Calculations on HfSSe (P3m1) (+3% shear strain between [0001] and [1-100]) with rev-vdW-DF2 (remark: without LO-TO splitting) yield a highest optical phonon frequency at Γ of 299 cm⁻¹.
Calculations on TaNbCSi (No. 160) with MACE-MPA-0 (machine-learned potential) (remark: without LO-TO splitting) yield a highest optical phonon frequency at Γ of 553 cm⁻¹.
Calculations on Sr2TiNbO6 (P4/mmm) with SevenNet-0 (machine-learned potential) (remark: without LO-TO splitting) yield a highest optical phonon frequency at Γ of 582 cm⁻¹.
Calculations on WMoSrBaO8 (No. 82) with PET-OMAD-S (machine-learned potential) (remark: without LO-TO splitting) yield a highest optical phonon frequency at Γ of 904 cm⁻¹.
With PBE, we obtain for RbCsFCl (No. 99) (+1.5% [110] uniaxial strain) (remark: without LO-TO splitting) a highest optical phonon frequency at Γ of 170 cm⁻¹.
With PBE, we obtain for ZnMgO2 (No. 156) (remark: without LO-TO splitting) a highest optical phonon frequency at Γ of 516 cm⁻¹.
With PET-OMat-S (machine-learned potential), we obtain for CdAuPdPt (No. 10) (remark: without LO-TO splitting) a highest optical phonon frequency at Γ of 183 cm⁻¹.
With SevenNet-l3i5 (machine-learned potential), we obtain for GaBi3Al4O12 (R3) (remark: without LO-TO splitting) a highest optical phonon frequency at Γ of 729 cm⁻¹.
With PET-OMat-S (machine-learned potential), we obtain for Cu3Sn2Sb2 (Cm) (remark: without LO-TO splitting) a highest optical phonon frequency at Γ of 165 cm⁻¹.
With PBEsol, we obtain for HfTiO4 (P21/c) (-2% uniaxial strain along [100]) (remark: without LO-TO splitting) a highest optical phonon frequency at Γ of 798 cm⁻¹.
Calculations on NaCl-type LaSe (at p = 3 GPa) with PET-OMat-S (machine-learned potential) (remark: without LO-TO splitting) yield a highest optical phonon frequency at Γ of 190 cm⁻¹.
Calculations on B1 TiC with rev-vdW-DF2 (remark: without LO-TO splitting) yield a highest optical phonon frequency at Γ of 521 cm⁻¹.
With PBEsol, we obtain for MnSe (No. 225) (remark: without LO-TO splitting) a highest optical phonon frequency at Γ of 177 cm⁻¹.
Calculations on 1T-TiSe2 (ε_biax = +1% in the (0001) plane) with LDA (remark: without LO-TO splitting) yield a highest optical phonon frequency at Γ of 308 cm⁻¹.
Calculations on wurtzite InSb (No. 186) (+1.6% biaxial (0001) strain at constant perpendicular cell length) with MACE-MPA-0+D3(BJ) (machine-learned potential) (remark: without LO-TO splitting) yield a highest optical phonon frequency at Γ of 176 cm⁻¹. In experiments on unstrained InSb (F-43m), the highest zone-centre phonon is 184.8 cm⁻¹.
With PET-OMAD-S (machine-learned potential), we obtain for InAuCs2Br6 (No. 123) (remark: without LO-TO splitting) a highest optical phonon frequency at Γ of 196 cm⁻¹.
Calculations on HfF2I2 (No. 65) (at p = 1.5 GPa) with PET-OMAD-S+D3(BJ) (machine-learned potential) (remark: without LO-TO splitting) yield a highest optical phonon frequency at Γ of 485 cm⁻¹.
Calculations on hexagonal-diamond Ge (-1.5% [11-20] uniaxial strain) with PET-OMAD-S (machine-learned potential) (remark: without LO-TO splitting) yield a highest optical phonon frequency at Γ of 288 cm⁻¹. In the lab, unstrained Ge (4-layer polytype, P63/mmc) shows a highest zone-centre phonon of 299 cm⁻¹ (powder, Raman).
Calculations on Pd2BiSn (P-6m2) with PBE (remark: without LO-TO splitting) yield a highest optical phonon frequency at Γ of 174 cm⁻¹.
Calculations on corundum-type In2O3 (No. 167) (ε_biax = -1% in the (0001) plane) with PBE (remark: without LO-TO splitting) yield a highest optical phonon frequency at Γ of 578 cm⁻¹. Experimentally, In2O3 (R-3c) has a highest zone-centre phonon of 590 cm⁻¹ (the highest Raman-active mode, of Eg symmetry, at room temperature, by Raman scattering, on a powder).
Calculations on GaInSb2 (No. 156) (ε_biax = -1% in the (0001) plane) with LDA (remark: without LO-TO splitting) yield a highest optical phonon frequency at Γ of 214 cm⁻¹.
Calculations on ZrAl2SrO6 (No. 123) with SevenNet-l3i5 (machine-learned potential) (remark: without LO-TO splitting) yield a highest optical phonon frequency at Γ of 874 cm⁻¹.
With PBEsol, we obtain for ThSbSe (No. 129) (remark: without LO-TO splitting) a highest optical phonon frequency at Γ of 175 cm⁻¹.
With PBEsol, we obtain for α-cristobalite-like CO2 (No. 92) (remark: without LO-TO splitting) a highest optical phonon frequency at Γ of 1242 cm⁻¹. In experiments on CO2 (alpha-CO2 (cubic), Pa-3), the highest zone-centre phonon is 2344 cm⁻¹ (film, 65 K, infrared transmission spectroscopy).